Calculated properties

AlScYN₃ (P1, no. 1), neutral Sc-on-Y antisite (site 2 of 2), 24-atom supercell, referenced to the pure elements by PBEsol (remark: doubtful: it relaxed to a cell whose proportions differ from the given one's by over 8%) => E_f -0.73 eV
GaNiS₂BrCl, isolated sheet by HSE06 (remark: doubtful: a missing or small moment may come from starting with too little spin, or none) => net magnetization 0.00 Bohr magnetons per atom
Al2GaP2As (P3m1), (11-20) surface, 3.9 Å film by PBE+D3(BJ) => ionization potential 5.94 eV
Al3NPSb (Cm), (010) surface, 7.3 Å film by r2SCAN => surface formation energy 0.56 J/m2
zinc-blende AlP (F-43m), (110) surface, 7.8 Å film by PBE => surface formation energy 0.88 J/m2
HT-clinoenstatite MgSiO₃ by rigid-ion Morse (force field) => volume 11.0 Å³/atom; vs lab value: MgSiO3 (Pbca): volume = 10.39 Å³/atom (diffraction)
FeB-type TiSi, neutral vacancy on the Si sublattice, 32-atom simulation cell, Ti-rich chemical potentials by PET-OMat-S (machine-learned potential) => E_f 0.86 eV
ReSSe (R3m, no. 160), isolated sheet, 2 ML by PBE+D3(BJ) => energy of cleavage 0.66 J/m2
Ru (Fm3̄m, no. 225), (111) slab, 6.5 Å thin film by PBEsol => average distance from each atom to its closest neighbor 2.603 angstrom, slab thickness between the outermost nuclei 4.199 angstrom, min. internuclear distance 2.603 angstrom
CsScBr3 (Pm-3m) by PBEsol => B0 32 GPa
ordered BiSbTe₁.₅Se₁.₅ (Pm, no. 6) by PET-OMAD-S+D3(BJ) (machine-learned potential) => formation energy from the elements -0.23 eV/atom
ordered HgS₀.₂Te₀.₈ (Imm2, no. 44) by Stillinger-Weber (force field) => B0 47 GPa
Zn₂PdAg (P2/m, no. 10) by LAK => density of states within about 0.4 eV of the Fermi energy 0.265 states/eV per atom
bronze-phase TiO₂, (110) slab, 3.6 Å thin film by RPBE (remark: doubtful: it includes the strain energy of another functional's geometry) => surface formation energy 0.33 J/m2; vs lab value: TiO2 (rutile, P42/mnm): mean surface energy = 2.2 J/m² (surface enthalpy)
L11 PtAg (R-3m), Li substituting for Ag, 6.25% Li by r2SCAN => a 2.791 angstrom, c-axis length 14.16 angstrom, average bond length at the dopant site (12 nearest neighbors) 2.791 angstrom, relative change in volume per atom -0.810 %
NiCoSi₄ (P4/mmm, no. 123), (101) slab, 12.3 Å thin film by PBE => workfunction 4.89 eV